crystal; symmetry; functional; remark; result; experimental value
YbTe; Fm-3m; vdW-DF2; -; a-axis length 6.505 Å; a = 6.353 Å (NaCl type)
orthorhombic Ca₂Ge; -; MS2; -; "a-axis length 7.633 Å; length of lattice vector b 4.833 Å; c-axis length 9.003 Å"; a = 7.734, b = 4.834, c = 9.069 Å (diffraction, on the paper's own axes)
rhombohedral CsGeBr₃; -; SCAN; -; "a-axis length 7.853 Å; c-axis length 9.889 Å"; a = 7.899, c = 9.998 Å (powder X-ray diffraction)
orthorhombic barium thorium selenide (Ba₃ThSe₇); Imm2; optB88-vdW; -; "a-axis length 5.845 Å; length of lattice vector b 12.520 Å; c-axis length 9.569 Å"; -
L10 MnPt; -; DFT-PBEsol; -; "a-axis length 2.754 Å; c-axis length 3.681 Å"; a = 2.83, c = 3.66 Å (diffraction)
CrB-type NbB; -; PBE0; -; "a-axis length 3.278 Å; length of lattice vector b 8.706 Å; c-axis length 3.157 Å"; a = 3.297, b = 8.722, c = 3.165 Å (on the paper's own axes)
ErPt3; Pm-3m; rev-vdW-DF2; -; a-axis length 4.073 Å; a = 4.05 Å (ordered Cu3Au type)
B2 ScRh; Pm-3m; vdW-DF2; -; a-axis length 3.294 Å; a = 3.206 Å (CsCl type)
rhodochrosite (MnCO₃); -; revTPSS; -; "a-axis length 4.786 Å; c-axis length 15.630 Å"; a = 4.768, c = 15.635 Å (rhodochrosite, single crystal, X-ray diffraction)
Rb4Ge(P2Se6)2; Pca21; rev-vdW-DF2; -; "a-axis length 14.193 Å; length of lattice vector b 7.234 Å; c-axis length 24.317 Å"; a = 14.188, b = 7.357, c = 24.291 Å (293 K, diffraction, on the paper's own axes)
monoclinic K₃Cr₂P₃S₁₂; P2₁/c; PBE+D3; it relaxed far from the starting structure; "a-axis length 9.606 Å; length of lattice vector b 11.859 Å; c-axis length 19.077 Å; β angle 113.09 °"; -
Mo5Ge3; P63/mcm; PBE+D3; -; "a-axis length 7.380 Å; c-axis length 5.087 Å"; -
hexagonal InGaO₃; -; vdW-DF2; -; "a-axis length 3.421 Å; c-axis length 12.442 Å"; a = 3.31, c = 12.039 Å (database record of J. Inorg. Nucl. Chem. 30)
CdI2-type MgI₂; -; MS2; -; "a-axis length 4.169 Å; c-axis length 7.287 Å"; a = 4.14, c = 6.9 Å (CdI2 type)
zinc-blende InP; -; LAK; -; a-axis length 5.982 Å; a = 5.867 Å (zincblende, 298 K)
In(OH)3; R-3; DFT-r2SCAN; -; "a-axis length 11.317 Å; c-axis length 6.858 Å"; -